| formula | symmetry | system | theory | remark | result | measured |
|---|---|---|---|---|---|---|
| MnPtCu2 | P4/mmm | at 7.5 GPa | HSE06 | - | DOS near EF (about ±0.2 eV) 0.154 states/eV per atom; spin polarization P close to the Fermi level -7.35 %; largest single-site spin moment (m_max) 4.298 μB | - |
| RhAg3Cu4 | P2/m | - | LDA | - | DOS near EF (about ±0.2 eV) 0.458 states/eV per atom | - |
| Ta2Nb2C3 | #12 | - | r2SCAN | - | DOS near EF (about ±0.2 eV) 0.355 states/eV per atom | - |
| ZrTa2Mo2C5 | C2/m | +3% biaxial strain in the (100) plane | MVS | - | DOS near EF (about ±0.2 eV) 0.225 states/eV per atom | - |
| Ta3NbW2C3 | #156 | - | BEEF-vdW | - | DOS near EF (about ±0.2 eV) 0.361 states/eV per atom | - |
| AuSi4Sb2 | #12 | - | r²SCAN+SOC | - | DOS near EF (about ±0.2 eV) 0.298 states/eV per atom | - |
| Sr3PtAl2InSb2 | #38 | - | LDA | - | DOS near EF (about ±0.2 eV) 0.318 states/eV per atom | - |
| BaCaBi | P4/nmm | - | PBEsol+D3(BJ) | - | DOS near EF (about ±0.2 eV) 1.642 states/eV per atom; C11 44.33 GPa; C12 24.70 GPa; C13 20.68 GPa; C33 61.50 GPa; C44 -9.96 GPa | - |
| PtPdHgIn | #47 | P = 12 GPa | PBEsol | - | DOS near EF (about ±0.2 eV) 0.421 states/eV per atom; average band velocity magnitude at EF 6.726 10⁵ m/s | - |
| TlPrS2 | #166 | in the unit cell of KPrS2 | PBEsol+SOC | doubtful: the cells may be in different spin or electronic states, so their differences needn't come from the stated change | DOS near EF (about ±0.2 eV) 1.776 states/eV per atom | - |
| Nb2Ru3Mo4 | #164 | - | r2SCAN | - | DOS near EF (about ±0.2 eV) 0.993 states/eV per atom | - |
| MnP-type ZrTe | - | P = 3 GPa | HSE12s | - | DOS near EF (about ±0.2 eV) 0.314 states/eV per atom | - |
| SrNi2P2 | I4/mmm | +2.4% biaxial strain in the (110) plane, other dimensions held | PBEsol | - | DOS near EF (about ±0.2 eV) 0.620 states/eV per atom; strain energy 8.099 meV/atom; mean in-plane normal stress in the tension-positive convention 3.371 GPa | - |
| V4Mn | #87 | - | r2SCAN | - | DOS near EF (about ±0.2 eV) 1.055 states/eV per atom; modulus of rigidity (Hill average) 57.21 GPa; Hill Young's modulus EH 157.7 GPa; C11 293.4 GPa; C12 189.0 GPa; C13 158.1 GPa | - |
| Sr2Sn2Bi | Cmmm | - | LAK | - | DOS near EF (about ±0.2 eV) 0.317 states/eV per atom | - |
| CaAgBi2 | #129 | - | LDA | - | DOS near EF (about ±0.2 eV) 0.464 states/eV per atom; modulus of rigidity (Hill average) 21.47 GPa; Hill Young's modulus EH 57.28 GPa; C11 90.92 GPa; C12 49.06 GPa; C13 40.58 GPa | - |
| AlInS2 | #166 | - | r2SCAN | - | DOS near EF (about ±0.2 eV) 0.062 states/eV per atom; modulus of rigidity (Hill average) 24.68 GPa; Hill Young's modulus EH 65.42 GPa; C11 119.7 GPa; C12 37.97 GPa; C13 31.57 GPa | - |
| RaSr2PdO5 | #71 | +1.6% uniaxial deformation along [010] | PBEsol | - | DOS near EF (about ±0.2 eV) 0.406 states/eV per atom; strain energy 1.832 meV/atom; tension-positive uniaxial stress 2.569 GPa | - |
| Sc4PAsBi2 | P2/m | - | LDA | - | DOS near EF (about ±0.2 eV) 0.275 states/eV per atom | - |
| CuCo5 | #65 | - | optB88-vdW | - | DOS near EF (about ±0.2 eV) 1.040 states/eV per atom; spin polarization P close to the Fermi level -69.67 %; largest single-site spin moment (m_max) 1.664 μB | - |
| cubic Mn3Ga | #225 | - | PBEsol | - | DOS near EF (about ±0.2 eV) 1.099 states/eV per atom; average band velocity magnitude at EF 1.501 10⁵ m/s; largest single-site spin moment (m_max) 2.512 μB | Mn3Ga (I4/mmm): ordered moment 3 μB (powder, for Mn, neutron diffraction) |
| NiCu | #221 | - | optB88-vdW | - | DOS near EF (about ±0.2 eV) 1.746 states/eV per atom; average band velocity magnitude at EF 1.762 10⁵ m/s; spin polarization P close to the Fermi level -37.81 %; largest single-site spin moment (m_max) 0.152 μB | - |
| LaNiCu2 | #160 | - | PBEsol | - | DOS near EF (about ±0.2 eV) 0.523 states/eV per atom; average band velocity magnitude at EF 3.570 10⁵ m/s | - |
| Al5P4Sb | #160 | ε = +1.5% along [0001], all other strain components zero | PBEsol | - | DOS near EF (about ±0.2 eV) 0.065 states/eV per atom; strain energy 2.222 meV/atom; tension-positive uniaxial stress 2.214 GPa | - |